Computed values

r2SCAN predicts that Ta2Mo in P4/mmm has a volume of 17.1 Å³ per atom.
vdW-DF3-opt1 predicts that K2LaBiSe4 in P2/m has a volume of 30.4 Å³ per atom.
rVV10 predicts that ScSbSe3 in P21/m (-1% axial strain in the [100] direction) has a volume of 27.0 Å³ per atom.
Experimentally, unstrained BeO (P42/mnm) has a volume of 6.97 Å³/atom (diffraction). Tersoff (force field) predicts that BeO in P42/mnm (+2% axial strain in the [110] direction) has a volume of 8.0 Å³ per atom.
HSE06 predicts that ScTa3Ag4 in I4mm has a volume of 18.0 Å³ per atom.
r2SCAN predicts that Mg3Zn3S2Se4 in Cm has a volume of 23.3 Å³ per atom.
SCAN gives AuZnIn in F-43m a volume of 20.3 Å³ per atom.
LDA gives Ga2B2As2PSb in P2 a volume of 18.0 Å³ per atom.